Li2MgZrSe4 (space group P2/m) was studied in WC, where its electron band mass equals 0.36 m_0.
Hg₃MgSe₃Te (space group Cm, monoclinic) was studied in TASK, where its electron band mass equals 0.10 m_0.
Within r²SCAN+SOC, Cl₄Rb₃Tl (space group I4/mmm, tetragonal) is found to have an electron band mass of 0.70 m_0.
Within r²SCAN-L, Ba₂Ca₂OP₂ (space group I4/mmm, tetragonal) is found to have an electron band mass of 0.27 m_0.
Within HSE06+D3(BJ), Hf₂S₆Sn (space group C2/m, monoclinic) is found to have an electron band mass of 0.54 m_0.
O₆SbScSr₂ (space group C2/m, monoclinic) was studied in DFT (PBEsol), where its electron band mass equals 0.59 m_0.
MgO₈S₂Sr (space group R-3, rhombohedral) was studied in DFT (LDA), where its electron band mass equals 0.49 m_0.
La2H2Te2SeS (space group Pm) was studied in hybrid DFT (HSE06) (remark: doubtful), where its electron band mass equals 1.17 m_0.
Within WC, AgF₄Sc (space group P4/mmm, tetragonal) is found to have an electron band mass of 0.60 m_0.
InNaS₂ (space group P3m1, trigonal) was studied in HSEsol, where its electron band mass equals 0.21 m_0.
Sr4SbPBr2 (space group I-4m2) was studied in GLLB-SC, where its electron band mass equals 0.44 m_0.
Within mBEEF, BaSrO4 (space group Pmmm) (1 + 1 superlattice) (remark: doubtful) is found to have an electron band mass of 0.77 m_0.
Within DFT (r2SCAN), AgBaBiSe₃ (space group P2₁/m, monoclinic) is found to have an electron band mass of 0.31 m_0.
Ag₂BaS₂Se₂Si (space group Fmm2, orthorhombic) was studied in DFT (PBEsol), where its electron band mass equals 0.18 m_0.
BaP2O6 (space group P-31m) was studied in DFT (r2SCAN), where its electron band mass equals 0.63 m_0.
AlGa₃N₂P₂ (space group Amm2, orthorhombic) was studied in TASK, where its electron band mass equals 0.17 m_0.
I₆Li₂Zr (space group R-3, rhombohedral) was studied in r²SCAN+rVV10+SOC, where its electron band mass equals 1.64 m_0.
Within DFT (r2SCAN), AlCaGaSe₄ (space group Ama2, orthorhombic) is found to have an electron band mass of 0.46 m_0.
cadmium stannate (Cd₂SnO₄) (space group C2/m, monoclinic) was studied in DFT (LDA), where its electron band mass equals 0.21 m_0. When Cd2SnO4 (alloy, Fd-3m) is measured, the electron mass is 0.33 m_e (film, conductivity).
Within MGGAC, CdMg3TeSSe2 (space group Amm2) is found to have an electron band mass of 0.26 m_0.
BrHfISe₂ (space group C2, monoclinic) was studied in r²SCAN+D3(BJ), where its electron band mass equals 0.69 m_0.
PoAlGaO4 (space group I-4m2) was studied in DFT (PBEsol), where its electron band mass equals 0.47 m_0.
Within hybrid DFT (HSE06), Li₆LuP₄Y (space group C2/m, monoclinic) (remark: doubtful) is found to have an electron band mass of 0.32 m_0.
Within BLYP, IrNaS₂ (space group R3m, rhombohedral) is found to have an electron band mass of 0.38 m_0.
Within DFT (PBEsol), Al₂AsB₂P₃ (space group P3m1, trigonal) is found to have an electron band mass of 0.27 m_0.
Ba2La2NaAgS6 (space group Amm2) was studied in DFT (r2SCAN), where its electron band mass equals 0.72 m_0.
Within TASK, BrHISc (space group R3m, rhombohedral) is found to have an electron band mass of 1.58 m_0.
Within r²SCAN+D3(BJ)-ATM, antimony(V) sulfide (Sb₂S₅) (space group C2/c, monoclinic) (remark: doubtful: the gap is so narrow that the bands may be inverted) is found to have an electron band mass of 0.15 m_0.
Within SOGGA11, Ge₃O₁₄SiY₄ (space group Pm, monoclinic) is found to have an electron band mass of 0.71 m_0.
CdZn4Se4Te (space group Cm) was studied in r²SCAN+D3(BJ)-ATM, where its electron band mass equals 0.11 m_0.
Within mTASK, CuAu-ordered copper indium sulfide is found to have an electron band mass of 0.17 m_0. As measured, CuInS2 (I-42d) has an electron mass of 0.16 m_e.
Within DFT (r2SCAN), WMoO6 (space group R3m) is found to have an electron band mass of 0.88 m_0.